According to GGA-PBEsol, C5NbTa2W2 (space group R-3m, No. 166) (at p = 10 GPa) has a V/N of 10.4 Å^3/atom.

At the GGA-PBEsol level, Ta3FeS6 (space group P6322) shows a V/N of 15.9 Å^3/atom.

According to GGA-PBE, P4Si3 (space group P63/m, No. 176) has a V/N of 21.8 Å^3/atom.

At the GGA-PBE level, PtNiAl3 (space group P3m1) (+1% biaxial strain in the (0001) plane) shows a V/N of 15.4 Å^3/atom.

At the MACE-MPA-0 (machine-learned potential) level, ordered HgSe0.8Te0.2 (space group I-4m2, No. 119) (uniaxial [100] strain of +1.5%) shows a V/N of 32.4 Å^3/atom.

According to GGA-PBE, AsNbSe8Tl6 (space group P-43m, No. 215) (under biaxial strain of -1% in the (001) plane) has a V/N of 31.9 Å^3/atom.

According to GGA-PBE, EuHfO6SnSr (space group F-43m, No. 216) has a V/N of 14.0 Å^3/atom.

At the GGA-PBE level, Cr2HfAlN4 (space group P2/m) shows a V/N of 9.6 Å^3/atom.

At the r²SCAN level, C4Cr3Nb3 (space group P4mm, No. 99) (at p = 2.5 GPa) shows a V/N of 11.9 Å^3/atom.

At the GFN1-xTB (tight binding) level, AlGa5N6 (space group Cm, No. 8) (under biaxial strain of +2.4% in the (010) plane) shows a V/N of 13.2 Å^3/atom.

At the PET-MAD-S 1.6 (machine-learned potential) level, HfO8TiZr2 (space group P-42m, No. 111) (uniaxial [001] strain of -1.5%) shows a V/N of 10.8 Å^3/atom.

According to rSCAN, GeTa (space group F-43m, No. 216) has a V/N of 24.6 Å^3/atom.

According to PET-OMat-S (machine-learned potential), PbVNSb (space group P3m1) has a V/N of 20.7 Å^3/atom.

According to PET-OMAD-S (machine-learned potential), BaPt5 (space group P6/mmm) has a V/N of 18.9 Å^3/atom.

According to GGA-PBE, Ge3Sn3N8 (space group Pm) (+2% uniaxial strain along [001]) has a V/N of 15.0 Å^3/atom.

According to GGA-PBE, HfMoN2 (space group P-3m1, No. 164) has a V/N of 11.0 Å^3/atom.

At the PBEsol+D3(BJ) level, AuInSeTe (space group P3m1, No. 156) shows a V/N of 28.8 Å^3/atom.

According to GGA-PBE, scheelite-type yttrium chromate(V) (under biaxial strain of -1% in the (001) plane) has a V/N of 11.9 Å^3/atom. Experimentally, unstrained YCrO4 (I41/amd) has a volume of 13.17 Å³/atom (diffraction).

According to r²SCAN, CaGe2Pd2 (space group I4/mmm, No. 139) (under biaxial strain of -1.5% in the (001) plane) has a V/N of 18.5 Å^3/atom.

At the PET-OMAD-S (machine-learned potential) level, NiAs-type molybdenum mononitride (under biaxial strain of -2% in the (0001) plane) shows a V/N of 9.5 Å^3/atom. When unstrained MoN (P63mc) is measured, the volume is 10.01 Å³/atom (diffraction).

According to GGA-PBE, Sn2ZrTiO6 (space group P4mm) has a V/N of 14.3 Å^3/atom.

At the r²SCAN level, yttrium tantalate (space group Imm2, No. 44) shows a V/N of 21.9 Å^3/atom. Experiment gives YTaO4 (P2/c) a volume of 12.25 Å³/atom (diffraction).

At the PET-OMAD-S (machine-learned potential) level, GaInO6Y2 (space group P-6m2, No. 187) (under biaxial strain of +2% in the (0001) plane) shows a V/N of 13.4 Å^3/atom.

According to GGA-PBEsol, KEuHfWO6 (space group F-43m) has a V/N of 12.9 Å^3/atom.